{"formula": "orthorhombic InLiO", "sg": "Cmmm, No. 65", "case": "neutral Li vacancy, -0.8% biaxial epitaxial strain on (110) (ordered-phase indexing), 24-atom simulation cell, elemental phases as reference", "xc": "DFT (LDA)", "defect formation enthalpy ΔH_f [eV]": 3.14}
{"formula": "LaCu2In", "case": "(110) surface slab, around 7 angstroms thick, outermost indium swapped out for palladium", "xc": "DFT (r2SCAN)", "work function [eV]": 3.03}
{"formula": "monoclinic Hf2P3I3", "sg": "Pm, No. 6", "xc": "PBE+D3(BJ)", "cell parameter a [Å]": 5.791, "unit cell dimension b [Å]": 3.794, "cell parameter along the c axis [Å]": 9.131, "crystallographic density D_x [g/cc]": 6.928, "average nearest-neighbor distance [Å]": 2.622, "angle between the a and c axes of the conventional cell [°]": 97.03}
{"formula": "orthorhombic TiTaC", "sg": "Imma, No. 74", "case": "(110) face, slab thickness = 4.3 Å", "xc": "DFT (r2SCAN)", "work function [eV]": 4.15}
{"formula": "W2MoTe2S2Se2", "case": "nanosheet", "xc": "HSE06@PBE", "calculated energy gap [eV]": 1.84}
{"formula": "Fe3Ni", "sg": "Cmmm", "case": "(010) surface, 7.8 Å film", "xc": "optB86b-vdW", "magnetic moment per atom [Bohr magnetons per atom]": 2.10}
{"formula": "GeSb2S2Te2", "sg": "R3m", "case": "Cl substituting for Te (6-fold site), 12.5% Cl", "xc": "rVV10", "calculated maximum bandgap in the neighbourhood of the Fermi energy [eV]": 0.398, "calculated energy of the lowest unoccupied state relative to the highest occupied state [eV]": 0.000}
{"formula": "YZrCl2", "case": "neutral Zr vacancy in a sheet, 36-atom cell", "xc": "DFT (PBE)", "density of states N(E) averaged over approximately E_F ± 0.4 eV [states/eV per atom]": 0.749}
{"formula": "Sc2InGaN4", "sg": "P4/mmm", "case": "(110) surface, 6.7 Å film", "xc": "DFT (PBEsol)", "work function [eV]": 4.16}
{"formula": "Mo2S3Se", "sg": "P-3m1", "case": "neutral S-on-Se antisite, 36-atom cell", "xc": "rev-vdW-DF2", "calculated maximum bandgap in the neighbourhood of the Fermi energy [eV]": 0.569, "calculated energy of the lowest unoccupied state relative to the highest occupied state [eV]": 0.569, "experiment": "Mo2S3Se (alloy, P63/mmc): optical gap = 1.79 eV (1 layer, photoluminescence)"}
{"formula": "orthorhombic CuInF4", "sg": "Cmmm, No. 65", "xc": "DFT (r2SCAN)", "maximum spin magnetic moment on a single atom [μB]": 0.162}
{"formula": "Janus SnSSe", "case": "As-for-S substitution, 1 in every 9 substituted", "xc": "r2SCAN+D3(BJ)", "cell parameter a [Å]": 3.777, "cell parameter along the c axis [Å]": 5.875, "average bond length at the dopant site (3 nearest neighbors) [Å]": 2.694, "relative change in mean atomic volume [%]": -1.772}
{"formula": "rhombohedral BiSbSe3", "sg": "R3m, No. 160", "case": "nanosheet, layer count 1", "xc": "r2SCAN+D3(BJ)", "cleavage energy [J m⁻²]": 0.32}
{"formula": "cubic K2SiF6", "sg": "Fm-3m", "case": "(110) surface, 5.7 Å film", "xc": "DFT (LDA)", "calculated energy gap [eV]": 6.64, "experiment": "bulk K2SiF6 (Fm-3m): optical gap = 9.6 eV (powder, 7.3 K, exciton peak in synchrotron VUV luminescence excitation spectrum)"}
{"formula": "SnPt2S6", "case": "As-for-S substitution (next to 1 Pt and 2 Sn) in a sheet, 1 in every 18 substituted", "xc": "HSE03", "remark": "doubtful", "ionisation energy [eV]": 6.25}
{"formula": "monoclinic CdSe2O5", "sg": "C2/c, No. 15", "case": "(001) face, slab thickness = 7.8 Å", "xc": "DFT (PBEsol)", "average nearest-neighbor distance [Å]": 1.767, "slab thickness between the outermost nuclei [Å]": 6.819, "minimum interatomic distance [Å]": 1.670}
{"formula": "rhombohedral SiGe", "sg": "R-3m, No. 166", "xc": "PET-OMat-S (machine-learned potential)", "enthalpy of formation [eV per atom]": 0.02}
{"formula": "orthorhombic Y4SO5", "sg": "P2_12_12, No. 18", "xc": "DFT (PBEsol)", "crystallographic density D_x [g/cc]": 5.064, "average nearest-neighbor distance [Å]": 2.243, "cell parameter a [Å]": 6.505, "unit cell dimension b [Å]": 7.954, "cell parameter along the c axis [Å]": 5.928, "average bond length from O to its 4 closest atoms [Å]": 2.324}
{"formula": "Sr2Ca2AsPBr2", "sg": "I4/mmm", "xc": "DFT (PBE)", "formation energy referenced to the P4/mmm phases of SrCaAsBr and SrCaPBr [meV/atom]": -0.271, "Hill-averaged shear modulus G_H [GPa]": 23.77, "VRH Young's modulus [GPa]": 59.16, "highest zone-center phonon frequency of the computed cell [cm^-1]": 233.9, "isotropic Poisson ratio (VRH)": 0.244, "v_L (polycrystal) [km/s]": 4.371}
{"formula": "orthorhombic Zr2TiSnN4Cl4", "sg": "Fmm2, No. 42", "case": "Sb-for-Zr substitution, 1 in every 6 substituted", "xc": "PET-OMat-S (machine-learned potential)", "remark": "doubtful: it includes the strain energy of another functional's geometry", "substitutional energy [eV]": 5.76}
{"formula": "trigonal PtZnSn2", "sg": "P-3m1, No. 164", "xc": "DFT (PBE)", "lowest ω_opt(Γ) (< 0 if imaginary) [cm^-1]": 73.65}
{"formula": "cubic Ta3SiGe4", "sg": "P-43m, No. 215", "xc": "PET-OMat-S (machine-learned potential)", "cell volume per atom [Å³ per atom]": 24.6}
{"formula": "monoclinic In5PAs3Sb", "sg": "Cm, No. 8", "case": "neutral As vacancy (site 2 of 3), 30-atom supercell, referenced to the pure elements", "xc": "MACE-MPA-0 (machine-learned potential)", "defect formation enthalpy ΔH_f [eV]": 1.71}
{"formula": "orthorhombic Li2TaNbO6", "sg": "Amm2, No. 38", "xc": "DFT (LDA)", "remark": "doubtful", "CBM effective mass [mₑ]": 2.59}
{"formula": "trigonal InGaSb2", "sg": "P3m1, No. 156", "xc": "PET-OMAD-S (machine-learned potential)", "lowest ω_opt(Γ) (< 0 if imaginary) [cm^-1]": 33.66}
{"formula": "NiAs-type CrSb", "sg": "P6_3/mmc, No. 194", "case": "(11-20) face, slab thickness = 3.9 Å", "xc": "DFT (PBEsol)", "calculated energy gap [eV]": 0.00, "experiment": "bulk CrSb (P63/mmc): band gap = 0 eV (a metal, no gap)"}
{"formula": "rhombohedral GeS", "sg": "R3m, No. 160", "case": "(11-20) face, slab thickness = 9.4 Å", "xc": "HSE06@PBE", "ionisation energy [eV]": 4.95, "experiment": "GeS (orthorhombic layered, Pnma): ionisation energy = 5.74 eV (XPS)"}
{"formula": "Ta", "case": "(111) film, about 13 Å thick, with Nb for the outermost Ta", "xc": "DFT (PBEsol)", "work function [eV]": 3.74}
{"formula": "monoclinic Ge3Si13", "sg": "Pm, No. 6", "case": "neutral Ge on the Si site (site 12 of 13), in the silicon-rich limit, using a cell of 32 atoms", "xc": "DFT (LDA)", "remark": "doubtful: it includes the strain energy of another functional's geometry", "defect formation enthalpy ΔH_f [eV]": -0.14}
{"formula": "monoclinic Al6P4SbAs", "sg": "Cm, No. 8", "xc": "GFN1-xTB (tight binding)", "compression modulus [GPa]": 70}
{"formula": "tetragonal NbV5Sn2", "sg": "P-4m2, No. 115", "xc": "AM05", "formation energy referenced to the Pm-3n phases of V3Sn and Nb3Sn [meV/atom]": 23.00}
{"formula": "monoclinic Sn4Se5S3", "sg": "Cm, No. 8", "xc": "DFT (LDA)", "remark": "doubtful: it includes the strain energy of another functional's geometry", "formation energy referenced to the Fd-3m phases of SnS2 and SnSe2 [meV/atom]": 3.015}